compound & space group & case & method & remark & result & experiment \\
\hline
Sr$_{2}$HgSn & I4/mmm, #139 & - & PBE & - & lattice constant a 5.747 Å; lattice constant c 8.051 Å; density 6.177 g/cm³; mean distance to the nearest neighbour 3.508 Å; mean distance from Sr to its 8 nearest neighbours 3.508 Å & - \\
NaCrSe2 & R-3m & - & r²SCAN & - & lattice constant a 3.759 Å; lattice constant c 20.24 Å & a = 3.732 Å \\
BaSrSbVO$_{6}$ & F-43m, #216 & Rb$_\text{Sr}$, 1 out of 4 & PBEsol & - & lattice constant a 7.992 Å; mean distance from the doped site to its 12 nearest neighbours 2.931 Å; change in volume per atom -0.291 % & - \\
VNbO$_{4}$ & I-4m2, #119 & - & PBEsol & - & lattice constant a 3.861 Å; lattice constant c 9.599 Å; density 4.825 g/cm³; mean distance to the nearest neighbour 1.969 Å; mean distance from Nb to its 6 nearest neighbours 1.981 Å & - \\
ordered Hf$_{0.5}$Zr$_{0.5}$SiO$_{4}$ & I-4m2, #119 & - & PBEsol & - & lattice constant a 6.589 Å; lattice constant c 5.973 Å & - \\
TiNb3Mo2C3 & P3m1 & Ta substituting for Ti, 1 in 4 & PBE & - & lattice constant a 3.099 Å; lattice constant c 14.55 Å; mean distance from the doped site to its 3 nearest neighbours 2.164 Å; change in volume per atom 0.314 % & - \\
CrMoCN & P3m1, #156 & - & PBE & doubtful & lattice constant a 2.812 Å; lattice constant c 5.439 Å & - \\
wurtzite CdTe & P6$_{3}$mc, #186 & Br$_\text{Te}$, 1 out of 18 & PBE & - & lattice constant a 4.706 Å; lattice constant c 7.632 Å; mean distance from the doped site to its 4 nearest neighbours 2.999 Å; change in volume per atom 0.921 % & - \\
W2Mo2SSe7 & P3m1 & V substituting for W (site 2 of 2), 1 in 6 & PBE+D3(BJ) & - & lattice constant a 3.267 Å; lattice constant c 25.15 Å; mean distance from the doped site to its 6 nearest neighbours 2.479 Å; change in volume per atom -0.576 % & - \\
Si$_{2}$CGe & P3m1, #156 & B$_\text{C}$ (site 1 of 2), 1 out of 8 & PBEsol & - & lattice constant a 3.436 Å; lattice constant c 11.86 Å; mean distance from the doped site to its 4 nearest neighbours 2.043 Å; change in volume per atom 0.735 % & - \\
MgHgS2 & R3m & - & PBE & - & lattice constant a 4.147 Å; lattice constant c 20.10 Å & - \\
CrPtSe4 & P-3m1 & Br substituting for Se (next to 3 Cr), 1 in 16 & rev-vdW-DF2 & - & lattice constant a 3.695 Å; lattice constant c 10.56 Å; mean distance from the doped site to its 3 nearest neighbours 2.611 Å; change in volume per atom 1.494 % & - \\
CaInAl$_{2}$As & P3m1, #156 & Si$_\text{Al}$ (4-fold site), 1 out of 12 & PBE & - & lattice constant a 4.397 Å; lattice constant c 7.325 Å; mean distance from the doped site to its 4 nearest neighbours 2.631 Å; change in volume per atom -0.161 % & - \\
Ti$_{7}$WC$_{4}$ & R3m, #160 & - & r²SCAN & - & lattice constant a 6.050 Å; lattice constant c 14.78 Å & - \\
stannite-type Cu$_{2}$HgSiTe$_{4}$ & - & B$_\text{Si}$, 1 out of 4 & r²SCAN & - & lattice constant a 6.095 Å; lattice constant c 11.77 Å; mean distance from the doped site to its 4 nearest neighbours 2.318 Å; change in volume per atom -2.522 % & - \\
ordered Ta$_{0.5}$Nb$_{0.5}$WC$_{2}$ & P3m1, #156 & - & PBEsol & - & lattice constant a 3.094 Å; lattice constant c 10.43 Å & - \\
β-GaS & P6$_{3}$/mmc, #194 & Hg$_\text{Ga}$, doped with 25% mercury & r2SCAN+D3(BJ) & - & lattice constant a 3.614 Å; lattice constant c 15.48 Å; mean distance from the doped site to its 4 nearest neighbours 2.550 Å; change in volume per atom 1.805 % & - \\
TiPdSi2 & Pmn21 & - & PBEsol & - & lattice constant a 3.907 Å; lattice constant b 5.732 Å; lattice constant c 5.042 Å; density 6.191 g/cm³; mean distance to the nearest neighbour 2.529 Å; shortest distance between two atoms 2.509 Å & - \\
Cd$_{3}$GeS$_{4}$ & R3m, #160 & - & PBEsol & - & lattice constant a 7.607 Å; lattice constant c 9.403 Å & - \\
Cs$_{2}$PdCl$_{4}$ & P4/mmm, #123 & - & PBEsol & - & lattice constant a 7.380 Å; lattice constant c 4.619 Å; density 3.393 g/cm³; mean distance to the nearest neighbour 2.639 Å; mean distance from Cs to its 8 nearest neighbours 3.499 Å & a = 7.438, c = 4.656 Å (quoted from Marchée and van Rosmalen), density 3.39 g/cm³ (tetragonal) \\
Sn$_{3}$PbO$_{4}$ & I4mm, #107 & - & PBE+D3(BJ) & - & lattice constant a 5.490 Å; lattice constant c 9.647 Å; density 7.167 g/cm³; mean distance to the nearest neighbour 2.249 Å; mean distance from Sn to its 4 nearest neighbours 2.231 Å & - \\
Au$_{3}$In$_{2}$Ga$_{4}$ & P-3m1, #164 & - & PBEsol & - & lattice constant a 4.431 Å; lattice constant c 10.78 Å; density 9.959 g/cm³; mean distance to the nearest neighbour 2.656 Å; shortest distance between two atoms 2.618 Å & - \\
CoAuSb4 & P2/m & - & PBEsol & - & lattice constant a 5.347 Å; lattice constant b 3.928 Å; lattice constant c 6.443 Å; density 9.118 g/cm³; mean distance to the nearest neighbour 2.533 Å; β of the conventional cell 90.11 ° & - \\
Ta2Se3Te & P3m1 & - & PBE+D3(BJ) & - & lattice constant a 3.486 Å; lattice constant c 25.05 Å & - \\
Ge$_{2}$SbAuTe$_{5}$ & P3m1, #156 & - & PBEsol & - & lattice constant a 4.187 Å; lattice constant c 15.64 Å; density 7.706 g/cm³; mean distance to the nearest neighbour 2.901 Å; shortest distance between two atoms 2.790 Å & - \\
SnGeTiSiO$_{8}$ & Imm2, #44 & N$_\text{O}$ (next to 1 Ge, 1 Si and 1 Ti), 1 out of 24 & PBEsol & - & lattice constant a 6.367 Å; lattice constant b 6.441 Å; lattice constant c 5.846 Å; mean distance from the doped site to its 3 nearest neighbours 1.968 Å; change in volume per atom 0.636 % & - \\
Mo$_{3}$S$_{4}$Se$_{2}$ & - & two-dimensional structure & PBE & - & lattice constant a 3.229 Å; lattice constant b 16.76 Å; height between the outermost atoms 3.296 Å & - \\
MoN & P6$_{3}$/mmc, #194 & - & PBEsol & - & lattice constant a 2.829 Å; lattice constant c 11.29 Å; density 9.328 g/cm³; mean distance to the nearest neighbour 2.144 Å; shortest distance between two atoms 2.129 Å & MoN (hexagonal): density 9.18 g/cm³ (theoretical density) \\
FeB$_{4}$ & Pnnm, #58 & C$_\text{B}$ (7-fold site), doped with 12.5% carbon & r²SCAN & - & lattice constant a 4.640 Å; lattice constant b 5.237 Å; lattice constant c 2.894 Å; mean distance from the doped site to its 7 nearest neighbours 1.911 Å; change in volume per atom -1.222 % & - \\
LaScTe & - & (100) film, about 9 Å thick (on the ordered crystal's own axes) & PBE & - & lattice constant a 4.434 Å; lattice constant b 8.584 Å; mean distance to the nearest neighbour 3.131 Å; height between the outermost atoms 6.812 Å & - \\
TiSnSe$_{4}$ & P2/m, #10 & - & r2SCAN+D3(BJ) & - & lattice constant a 6.001 Å; lattice constant b 3.686 Å; lattice constant c 6.559 Å & - \\
LiGaS2 & I-42d & Br substituting for S, 1 in 16 & PBE & - & lattice constant a 5.644 Å; lattice constant c 10.70 Å; mean distance from the doped site to its 4 nearest neighbours 2.623 Å; change in volume per atom 2.502 % & - \\